Computed values

Al4GaN2P3 [I-4m2], (100)-oriented surface, slab thickness = 5.4 Å | HSE | electron affinity: 4.60 eV
epsilon-Al8Fe5, substitutional thallium on the aluminum site (12-fold site), on 1 of 16 sublattice sites | BEEF-vdW (remark: doubtful: it includes the strain energy of another functional's geometry) | substitution energy: 2.87 eV
Sc4SiTe3 [I4/mmm], substitutional iodine on the tellurium site (site 1 of 2), on 1 of 15 sublattice sites | HISS | density of states within about 0.4 eV of the Fermi level: 0.357 states/eV per atom
WSSe [Pnnm], neutral selenium on the tungsten site, 24-atom supercell, referenced to the pure elements | r2SCAN+D3(BJ) | defect formation energy: 5.89 eV
cubic BP, (110)-oriented surface, slab thickness = 9.6 Å | GGA-PBEsol | electron affinity: 5.18 eV
CuLaBaS3 [P21/m] | GGA-PBEsol | mean electron mass: 0.63 m_e
Nb2ScYGe2 [P4mm] | GGA-PBEsol | density of states within about 0.4 eV of the Fermi level: 0.808 states/eV per atom
ZrTa2NbN4 [P4mm] | r2SCAN+D3(BJ)-ATM+SOC | calculated band gap: 0.00 eV
AuRuNb [Cmcm] | MACE-MPA-0 (machine-learned potential) | volume: 16.6 Å³/atom
cubic Sc2O3 [Ia-3], Ca substituting for Sc (site 1 of 2), 1 in 16 | r²SCAN | lattice constant a: 9.885 Å | mean distance from the doped site to its 6 nearest neighbours: 2.297 Å | change in volume per atom: 1.522 %
ceria (CeO2) [Fm-3m], neutral interstitial zinc, 24-atom simulation cell | PBE0 (remark: doubtful: the moment doesn't fit the electron count, so bands are partly filled on this k-mesh) | calculated widest gap near the Fermi level: 2.678 eV | calculated gap between filled and empty levels: 0.000 eV | net spin moment of the cell: 1.75 μB | largest spin moment on one atom: 0.272 μB; vs experiment: undoped CeO2 (cubic, Fm-3m): band gap = 3.2 eV
InAl2P2As [P63mc], Ge substituting for As, 1 in 8 | r²SCAN (remark: doubtful: the moment doesn't fit the electron count, so bands are partly filled on this k-mesh) | calculated widest gap near the Fermi level: 0.620 eV | calculated gap between filled and empty levels: 0.000 eV
LuRb3F6 [C2/m], (010)-oriented surface, slab thickness = 13.1 Å | HISS | ionization energy: 9.49 eV
Al2Ga5Zn4 [C2/m], (001)-oriented surface, slab thickness = 12.1 Å | r²SCAN | density of states within about 0.2 eV of the Fermi level: 0.348 states/eV per atom
TiIr3 [P63/mmc], (10-11) surface, 9.6 Å film | r²SCAN | density of states within about 0.2 eV of the Fermi level: 0.718 states/eV per atom
W5Mo4 [C2/m], (100) surface, 18.9 Å film | GGA-PBEsol | work function: 4.15 eV
Al2ZrSc9 [P4/mmm], substitutional gallium on the aluminum site, on 1 of 4 sublattice sites | HSE | substitution energy: -0.25 eV
VSiTe [P4/nmm], sheet, 1L | r2SCAN+D3(BJ) | cleavage energy: 0.57 J/m2
Zr4Se7S [R3m] | PET-OMAD-S (machine-learned potential) | bulk modulus: 38 GPa
SrAl2Te4 [I422] | DFT-LDA (remark: doubtful: it includes the strain energy of another functional's geometry) | energy of formation: -0.80 eV/atom
MoEuO4 [C2/c], substitutional sulfur on the oxygen site, on 1 of 16 sublattice sites | PBEsol+SOC (remark: doubtful) | net spin moment of the cell: 27.82 μB | largest spin moment on one atom: 6.385 μB | largest orbital moment on one atom, in size: 0.507 μB
Cu4Sr4Sb3As [I4mm] | SevenNet-l3i5 (machine-learned potential) | bulk modulus: 33 GPa
InGaSb2 [Pmn21], (100) surface, 11.1 Å film | HSE (remark: doubtful: it includes the strain energy of another functional's geometry) | surface energy: 0.46 J/m2
Y5Ge3O [P63/mcm], substitutional lutetium on the yttrium site (8-fold site), on 1 of 20 sublattice sites | r²SCAN | lattice constant a: 8.422 Å | lattice constant c: 6.271 Å | mean distance from the doped site to its 8 nearest neighbours: 3.023 Å | change in volume per atom: -0.489 %
NbZrCAs [P-3m1], (11-20)-oriented surface, slab thickness = 6.7 Å | optB88-vdW | density of states within about 0.2 eV of the Fermi level: 0.430 states/eV per atom
Ga7Pt2Sc [Fmmm] | r2SCAN+rVV10 | density of states within about 0.4 eV of the Fermi level: 0.251 states/eV per atom
FeMoV2 [P4/mmm], neutral vanadium vacancy defect, 32-atom simulation cell | r²SCAN | mean outward shift of the defect site's first shell of neighbours: 0.006 Å | largest shift of a host atom: 0.069 Å
SnTi3N [Cmcm], neutral titanium vacancy defect (15-fold site), 30-atom supercell, referenced to the pure elements | HSE (remark: doubtful: it includes the strain energy of another functional's geometry) | defect formation energy: 2.50 eV
In2Cu6Y6Ge [C2/m] | PET-OMAD-S (machine-learned potential) | shear modulus (Hill average): 27.58 GPa | Young's modulus (Hill average): 73.65 GPa | highest zone-centre vibration of the computed cell: 204.1 cm⁻¹ | energy of mixing from Y2Cu2Ge and Y2Cu2In in the Cmmm structure: 9.745 meV/atom | Poisson's ratio (Hill average): 0.335 | longitudinal speed of sound in a polycrystal: 4.062 km/s
PbHfO3 [P21/m], (010) surface, 5.1 Å film | HSE | calculated smallest direct gap: 4.412 eV; vs experiment: bulk PbHfO3 (perovskite, Pbam): band gap = 3.4 eV (optical measurement)
ZrIr5P [P4/mmm], neutral Ir-on-Zr antisite, 28-atom cell | TASK | density of states within about 0.4 eV of the Fermi level: 0.557 states/eV per atom
Ga2Mn2YC [P4/mmm], neutral interstitial yttrium, 24-atom supercell, referenced to the pure elements | r²SCAN | defect formation energy: 6.06 eV